First-principles data

SiO2 in P1, -0.5% biaxial strain in the (001) plane by HSE06@PBE -> calculated smallest direct gap 7.501 eV [expt.: unstrained SiO2 (P42/mnm): optical gap = 8.75 eV (single crystal, 290 K, optical absorption threshold)]